First-principles data

[PBE force theorem, mean field] MnFeCo2 (space group Fm-3m), transition: Curie: MFA Curie temperature from force-theorem Jij = 1900 K
[PBE] CsMn2SnS6 (space group Cmcm): magnetic moment = 0.50 μB/atom
[r2SCAN] BiPO4 (space group P4/nbm): density = 7.13 g/cm³, energy above the convex hull of competing phases = 108 meV/atom, cohesion energy = 4.82 eV per atom; vs measured: BiPO4 (P21/m): density 6.323 g/cm³
[r2SCAN+rVV10] Bi2Al5Se8Br5 (space group P3m1): density = 4.68 g/cm³, energy above the convex hull of competing phases = 30 meV/atom, cohesion energy = 3.56 eV per atom
[HSE06] KNbSe2 (space group P-6m2): computed band gap = 1.21 eV
[r2SCAN] UO3 (space group Pnma): computed band gap = 2.00 eV; vs measured: UO3 (Pm-3m): band gap 2.17 eV (experimental value quoted from Idriss)
[r2SCAN] Mg2NiH4 (space group C2/c): computed Eg (direct) = 2.02 eV; vs measured: band gap 1.68 eV (low-temperature monoclinic, powder, resistivity and reflection)
[r2SCAN] LiCaIr (space group F-43m): V/N = 21.6 Å³/atom